1. AgInAu₈La₂ [P4̄m2], m/n superlattice, m = 2, n = 2: WC (remark: doubtful: it includes the strain energy of another functional's geometry) formation energy -0.47 eV/atom
2. GaZnNi [P4₂/mmc]: SCAN+rVV10 reflectance at 589 nm 39.98 %, refractive index at 589 nm 1.653, extinction coefficient at 589 nm 1.994, refractive index at 193 nm 1.184, extinction coefficient at 193 nm 2.121
3. AgTlS [P4/nmm]: rev-vdW-DF2 hole mass (harmonic mean over directions) 0.695 m_e, median energy of the optical transitions 2.736 eV
4. NaBC [P63/mmc]: SevenNet-l3i5 (machine-learned potential) volume 9.6 Å³/atom
5. Ga₂WNb₂Ta [P4mm], m/n superlattice, m = 1, n = 1: r²SCAN density of states within about 0.4 eV of the Fermi level 0.617 states/eV per atom
6. antiperovskite SnSr₃O [Pm3̄m]: HSE volume 27.3 Å³/atom
7. Cr4Fe2AlGa [Pmmn], 2 + 2 superlattice: r²SCAN formation energy 0.17 eV/atom
8. TiGeO4 [P-421m], 2 + 2 superlattice: r²SCAN volume 9.9 Å³/atom
9. germanium carbide [Cmmm]: WC computed band gap 0.18 eV
10. Au₂KAs [I4̄2d]: PET-OMat-S (machine-learned potential) elastic constant C44 3.46 GPa, highest zone-centre vibration of the computed cell 282.3 cm⁻¹, Poisson's ratio (Hill average) 0.423, longitudinal speed of sound in a polycrystal 2.158 km/s, transverse speed of sound in a polycrystal 0.788 km/s, elastic Debye temperature 82.21 K
11. TaMoRhCu5 [Amm2], 1 + 1 superlattice: GGA-PBEsol formation energy 0.14 eV/atom
12. Ir2SnPb [P-6m2]: GGA-PBEsol formation energy 0.03 eV/atom
13. HfZrB4 [P6/mmm], 2 + 2 superlattice: TM volume 9.9 Å³/atom
14. NiPtCo₂Fe₂ [P6mm], m/n superlattice, m = 1, n = 1: EAM (force field) shear modulus (Hill average) 44.21 GPa, Young's modulus (Hill average) 123.3 GPa, highest zone-centre vibration of the computed cell 331.1 cm⁻¹, Poisson's ratio (Hill average) 0.395, longitudinal speed of sound in a polycrystal 4.655 km/s, transverse speed of sound in a polycrystal 1.941 km/s
15. Zn₄S₂TeSe [P222₁], m/n superlattice, m = 2, n = 2: HSE density 4.850 g/cm³, mean distance to the nearest neighbour 2.412 Å, lattice constant a 5.675 Å, lattice constant b 11.31 Å, lattice constant c 5.680 Å, mean distance from Se to its 4 nearest neighbours 2.489 Å
16. IrCoLiSi [R3̄m], m/n superlattice, m = 2, n = 2: r²SCAN density 10.75 g/cm³, mean distance to the nearest neighbour 2.364 Å, lattice constant a 3.960 Å, lattice constant c 19.53 Å, mean distance from Co to its 8 nearest neighbours 2.410 Å, mean distance from Ir to its 8 nearest neighbours 2.451 Å
17. AgAlGaS3Br [Cm], 1 + 1 superlattice: AM05 electron effective mass 0.24 m_e
18. Ni₄Fe [I4/m]: GGA-PBEsol volume 10.5 Å³/atom
19. In₄NiCuAg₂ [P6̄m2], m/n superlattice, m = 2, n = 2: optB86b-vdW computed band gap 0.00 eV
20. PtNiNb [Pmmn], m/n superlattice, m = 2, n = 2: GGA-PBEsol volume 14.2 Å³/atom
21. MgCaRb₂Sb₂ [P4̄m2]: GGA-PBEsol formation energy -0.69 eV/atom
22. ZrHfCS [P6̄m2]: PET-OMAD-S (machine-learned potential) elastic constant C44 140.1 GPa, Poisson's ratio (Hill average) 0.224, longitudinal speed of sound in a polycrystal 5.968 km/s, transverse speed of sound in a polycrystal 3.558 km/s, elastic Debye temperature 478.0 K
23. MoWGe4 [Cmmm], 1 + 1 superlattice: r²SCAN density of states within about 0.4 eV of the Fermi level 0.216 states/eV per atom
24. Zr2Ti2Mn3Rh [P4mm], 2 + 2 superlattice: LDA (remark: doubtful: it includes the strain energy of another functional's geometry) formation energy -0.11 eV/atom
25. Al₂PtPdY₄ [Pmm2], m/n superlattice, m = 1, n = 1: GGA-PBEsol formation energy -0.72 eV/atom
26. ordered Zn₀.₅Cd₀.₅Se [R3m], m/n superlattice, m = 2, n = 2: GGA-PBEsol shear modulus (Hill average) 19.57 GPa, Young's modulus (Hill average) 52.68 GPa, Poisson's ratio (Hill average) 0.346, longitudinal speed of sound in a polycrystal 3.878 km/s, transverse speed of sound in a polycrystal 1.883 km/s, elastic Debye temperature 214.7 K
27. A15 AuTa₃: GGA-PBEsol density of states within about 0.4 eV of the Fermi level 1.104 states/eV per atom
28. Zn₂NiCoSc₂ [Pmma], m/n superlattice, m = 1, n = 1: MGGAC computed band gap 0.00 eV
29. CdZnY₆N₂ [P4/mmm], m/n superlattice, m = 1, n = 1: r²SCAN density of states within about 0.4 eV of the Fermi level 0.873 states/eV per atom
30. Cu₃Pt [I4/mmm]: GGA-PBEsol formation energy -0.13 eV/atom [lab value: Cu3Pt (Pm-3m): formation enthalpy -43.19 kJ/mol (powder, direct synthesis calorimetry)]
31. GaInY₂C₂O₂ [P3m1], m/n superlattice, m = 1, n = 1: GGA-PBEsol volume 14.4 Å³/atom
32. Cu3AsS4 [P-43m]: mTASK density of states within about 0.4 eV of the Fermi level 0.276 states/eV per atom